Simulation summary

Measurements on Sb2Se2S (alloy, Pnma) find a band gap of 1.25 eV (nanostructure, optical absorption).
Task: estimate the HSE06 result for Sb2Se2S (space group P2_1/m).
Answer: calculated energy band gap 1.25 eV

Task: estimate the DD-r2SCANH with spin-orbit coupling result for Cs2HfF6 (space group P-3m1).
Answer: calculated energy band gap 12.78 eV

Q: What does HSE06 give for CaZnNF (space group P4/nmm)?
A: The calculated energy band gap is 2.24 eV.

Task: estimate the HSE06 result for PbBi2O4 (space group I4/mmm).
Answer: calculated energy band gap 0.78 eV

Q: What does an optimally tuned hybrid with spin-orbit coupling give for Rb4ZnSbCl3 (space group Pmn21)?
A: The calculated energy band gap is 1.77 eV.

Q: What does PBEsol give for Mg2RhAl (space group F-43m)?
A: The calculated energy band gap is 0.00 eV.

Q: What does HSE06 give for AcScO3 (space group Pnma)?
A: The calculated energy band gap is 5.78 eV.

Task: estimate the r2SCAN result for V2Be3B (space group P6_3/mmc).
Answer: calculated energy band gap 0.00 eV